Simulation summary

cubic AlP, +0.75% shear, axes [110] and [001]
functional: PBE0
computed smallest direct gap: 5.077 eV
observed: unstrained AlP (zincblende, F-43m): smallest direct gap 3.63 eV (4 K, optical)

AlGa3As3Sb (Cm, #8)
functional: PBEsol
computed smallest direct gap: 0.343 eV

Bi2InScO6 (R3, #146)
functional: r2SCAN
computed smallest direct gap: 3.648 eV

SnZrS2Se2 (C2, #5), under uniaxial strain of +3% in the [010] direction
functional: PBE
computed smallest direct gap: 0.980 eV

I-AuBr, +1.5% equibiaxial strain in (001)
functional: PBE+D3(BJ)
computed smallest direct gap: 1.744 eV

CdSrPCl (Pmm2, #25)
functional: r2SCAN
remark: doubtful: the gap is so narrow that the bands may be crossed or inverted
computed smallest direct gap: 0.522 eV

Mo2S3Se (Imm2, #44), +3% equibiaxial strain in (001)
functional: PBE+D3(BJ)
computed smallest direct gap: 1.140 eV

alpha-Li2O, +2% equibiaxial strain in (111)
functional: r2SCAN
computed smallest direct gap: 6.075 eV

Sb2Te2Se, nanosheet
functional: PBE
computed smallest direct gap: 0.963 eV

AlGaNP (Cm, #8), (010) plane strained biaxially by -3%, remaining dimensions unchanged
functional: HSE06@PBE
computed smallest direct gap: 1.220 eV

GaInS2, nanosheet
functional: rSCAN
computed smallest direct gap: 2.636 eV

TiZrPb2O6 (P4/mmm, #123), under an applied pressure of 9 GPa
functional: LAK
computed smallest direct gap: 2.211 eV

delafossite TaAgN2
functional: HSE06@PBE
computed smallest direct gap: 2.305 eV

MgZn3O4 (P3m1), -1% uniaxial strain along [0001]
functional: HSE06@PBE
computed smallest direct gap: 2.904 eV
observed: Mg0.25Zn0.75O (alloy, wurtzite, P63mc): band gap 3.8 eV (film, 300 K, optical absorption)

YGaP2 (P-4m2)
functional: PBEsol
remark: doubtful: the gap is so narrow that the bands may be crossed or inverted
computed smallest direct gap: 0.328 eV

antifluorite Rb2S (Fm-3m), -3% biaxial strain in the (001) plane, other dimensions held
functional: GW (G0W0 from LDA)
computed smallest direct gap: 4.068 eV

Ga2In3P5 (I-4m2, #119), ε = +2.4% along [100], all other strain components zero
functional: HSE03
computed smallest direct gap: 1.146 eV

BN, nanosheet, biaxially strained in plane by -0.75%
functional: HSE06@PBE
computed smallest direct gap: 6.188 eV

WMoSe4 (C2/m)
functional: HSE06@PBE
computed smallest direct gap: 1.660 eV
observed: WMoSe4 (alloy, P63/mmc): smallest direct gap 1.56 eV (optical absorption at room temperature)

Sn3SSe5 (P3m1), -4.5% uniaxial strain along [0001], other dimensions held
functional: PBE+D3(BJ)
computed smallest direct gap: 0.666 eV
observed: unstrained Sn3SSe5 (alloy, P-3m1): optical gap 1.41 eV (300 K, piezoreflectance)

LaNaCs2Cl6 (P4/mmm, #123), under an applied pressure of 2 GPa
functional: LDA
computed smallest direct gap: 3.524 eV

Ga5PAs4 (I-4, #82), -0.75% equibiaxial strain in (001)
functional: PBE+D3(BJ)
computed smallest direct gap: 0.511 eV
observed: GaP0.2As0.8 (alloy, F-43m): band gap 1.67 eV (polycrystal, 1e+17 carriers per cm³, 300 K, direct, electroreflectance)

Cd2ZnF6 (Immm)
functional: LDA
computed smallest direct gap: 3.075 eV

Cr2MoSi6 (C222, #21), -0.5% equibiaxial strain in (010)
functional: optB86b-vdW
computed smallest direct gap: 0.444 eV